* TiPH (F-43m): HSE06 frequency of the lowest Γ-point optical mode (negative values denote imaginary frequencies) -548.7 1/cm
* Al3PAs2 (Imm2), P = 8 GPa: LDA cell volume per atom 19.9 Å3/atom
* Nb2Pb3O8 (R-3m), cell parameters taken from Ba3Nb2O8: HSE06 calculated energy band gap 4.34 eV; vs lab value: unstrained Nb2Pb3O8 (phase not stated): band gap = 2.72 eV
* BiFeO3 (Pm): HSE06 (remark: not the ground state) cell volume per atom 13.8 Å3/atom; vs lab value: BiFeO3 (R3c): volume = 12.48 Å³/atom (diffraction)
* GeSi2 (P-3m1), +1% biaxial strain in the (0001) plane: r2SCAN strain energy per atom 2.683 meV per atom, mean in-plane stress (negative in compression) 2.109 GPa
* BiLa3Sc4O12 (P1): r2SCAN static dielectric constant ε0 46.3
* AlVO4 (C2/m): MACE-MPA-0 (machine-learned potential) cell volume per atom 11.2 Å3/atom
* anti-ThCr2Si2-type BiGd2O2, [001] axis strained uniaxially by -0.5%: PBEsol lattice parameter a 3.874 Å, lattice parameter c 13.42 Å, density ρ 9.157 g/cm³, average nearest-neighbor distance ⟨dNN⟩ 2.500 Å, minimum distance from Gd to its nearest neighbors 2.242 Å, longest Gd–X distance (X = first-shell neighbor) 2.242 Å; vs lab value: unstrained BiGd2O2 (I4/mmm): a = 3.918 Å (powder)
* CdZn2MgS2Se2 (Pm): PBEsol cell volume per atom 22.9 Å3/atom
* GeSc2Te4 (R-3m), (0001) in-plane biaxial strain of +0.5%: rVV10 cell volume per atom 30.3 Å3/atom
* LiLa2CuO2S2 (P-4m2): PBEsol+D3(BJ) cell volume per atom 16.0 Å3/atom
* HgCd3S3Se (R3m): GLLB-SC hole effective mass (harmonic mean over directions) 0.270 m₀